Simulation summary

At the PBEsol level, rock salt TiN (remark: without LO-TO splitting) shows a highest zone-center phonon frequency of 534 cm⁻¹.

At the PBEsol level, gamma-P₃N₅ ((001) in-plane biaxial strain of +2.4%) shows a static dielectric constant of 10.6. In experiments on P3N5 (amorphous), the static permittivity is 4.4 (film, 298 K, plasma-deposited, independent of frequency).

At the LDA level, Rh2O3(II)-type In₂O₃ ((001) in-plane biaxial strain of +1.5%) (remark: doubtful) shows a hole mass (harmonic mean over directions) of 2.441 m_e.

According to rev-vdW-DF2, Bi1 Cl1 Ge1 Yb1 in No. 160 has a formation energy of -1.03 eV per atom.

According to GFN1-xTB (tight binding), ordered Ge₀.₂₅Si₀.₇₅ in No. 26 (sheared by +4.5% between the [001] and [100] axes) has a calculated band gap of 0.21 eV.

According to PBEsol, Ag1 C6 in No. 191 has a density of states within about 0.2 eV of the Fermi level of 0.131 states/eV per atom.

At the PBE level, Al8 Mn4 Sc1 in No. 139 (uniaxial strain ε = +1.5% along [100]) shows a density of states within about 0.4 eV of the Fermi level of 0.668 states/eV per atom.

At the GW (G0W0@LDA) level, cubic BaZrO₃ in No. 221 (uniaxial strain ε = +0.8% along [111]) shows a calculated band gap of 4.87 eV. Experiment gives unstrained BaZrO3 (cubic perovskite, Pm-3m) a band gap of 4.8 eV (powder, UV-visible spectroscopy).

At the PBEsol level, Ga3P2Sb in P3m1 (remark: without LO-TO splitting) shows a highest zone-center phonon frequency of 357 cm⁻¹. When Ga3P2Sb (alloy, F-43m) is measured, the highest zone-centre phonon is 335 cm⁻¹ (film, Raman scattering).

According to PBE, Er2 Ga5 Ni3 in No. 72 has a formation energy of -0.60 eV per atom.

At the HSE06 level, GaAlAs2 in R3m shows a calculated smallest direct gap of 1.904 eV.

According to SevenNet-0+D3(BJ) (machine-learned potential), O2 Ti1 in No. 154 has a volume of 16.8 Å³ per atom. In the lab, O2 Ti1 (P42/mnm) shows a volume of 10.41 Å³/atom (diffraction).

At the PBE+U level, Co1 O6 Ru1 Sr3 in No. 15 shows a formation energy of -2.40 eV per atom.

According to PBE+D3(BJ), O1 Sn1 in No. 31 (sheared by +1.5% between the [001] and [100] axes) has a calculated band gap of 1.26 eV. Experimentally, unstrained O1 Sn1 (P4/nmm) has a band gap of 0.7 eV (indirect, approximate).

At the PBE level, Cr1 Hf4 N5 in No. 87 ((001) in-plane biaxial strain of -2%) shows a net magnetic moment of 0.24 μB per atom.

At the PBE level, CsRbSnI6 in F-43m (remark: doubtful: the gap is so narrow that the bands may be inverted) shows a hole mass (harmonic mean over directions) of 0.974 m_e.

At the PBE+D3(BJ) level, Al1 B7 N8 in No. 35 (uniaxial strain ε = -1.5% along [100]) (remark: doubtful) shows a mean electron effective mass of 0.75 electron masses.

At the PET-OMAD-S (machine-learned potential) level, MgCdSSe in R3m shows an elastic constant C44 of 36.61 GPa.

At the PBE+U level, Mg1 O12 V7 in No. 1 shows a lattice constant a of 6.467 Å, a lattice constant b of 6.522 Å and a lattice constant c of 6.576 Å.

According to PBE, ordered GaSe₀.₅S₀.₅ in No. 31 has a hole mass (harmonic mean over directions) of 0.769 m_e.

At the PET-MAD-S 1.6+D3(BJ) (machine-learned potential) level, ordered CsBaCl₁.₅Br₁.₅ in No. 25 shows a lowest optical phonon at the zone centre (negative if imaginary) of -37.71 cm⁻¹.

According to rigid-ion Morse (force field), ilmenite-type ZnSnO₃ ((0001) in-plane biaxial strain of +0.5%) (remark: without LO-TO splitting) has a highest zone-center phonon frequency of 750 cm⁻¹.

According to PBE+D3(BJ), ordered Hf₀.₅Ti₀.₅NCl in No. 25 (remark: without LO-TO splitting) has a highest zone-center phonon frequency of 702 cm⁻¹.

At the PBE level, Sr2RuTaO6 in P4/mmm shows a formation energy of -2.57 eV per atom.

At the PBEsol+D3(BJ) level, γ-CuI (remark: doubtful) shows a longitudinal speed of sound in a polycrystal of 3.887 km/s, a transverse speed of sound in a polycrystal of 1.606 km/s and an elastic Debye temperature of 184.7 K. Measurements on it find a longitudinal speed of sound of 2.797 km/s (zincblende, single crystal, 300 K, Hill average of single-crystal constants, ultrasonic pulse) and a Debye temperature of 165 K (from elastic constants, from the elastic constants measured by Hanson et al.).

At the LDA level, Pt3Fe3Co2 in P-4m2 shows a calculated band gap of 0.00 eV.

According to LDA, ordered Al₀.₇₅In₀.₂₅N in No. 221 has a volume of 9.4 Å³ per atom.

At the PBEsol level, ordered Sc₀.₂₅Ga₀.₅Al₀.₂₅N in No. 111 shows a mean electron effective mass of 0.26 electron masses.

At the PET-MAD-S 1.6 (machine-learned potential) level, C1 Cs1 P1 Ti2 in No. 99 shows an elastic constant C44 of 0.78 GPa.

According to SevenNet-0 (machine-learned potential), Al4P3As in R-3m has an elastic constant C44 of 64.73 GPa, a Poisson's ratio (Hill average) of 0.283, a longitudinal speed of sound in a polycrystal of 7.470 km/s, a transverse speed of sound in a polycrystal of 4.110 km/s and an elastic Debye temperature of 533.6 K.

At the PBEsol level, Sc6InN7 in C2/m (remark: doubtful) shows a mean electronic relative permittivity of 10.67.

At the PET-OMat-S (machine-learned potential) level, CoCuAl in I4mm (remark: without LO-TO splitting) shows a highest zone-center phonon frequency of 312 cm⁻¹.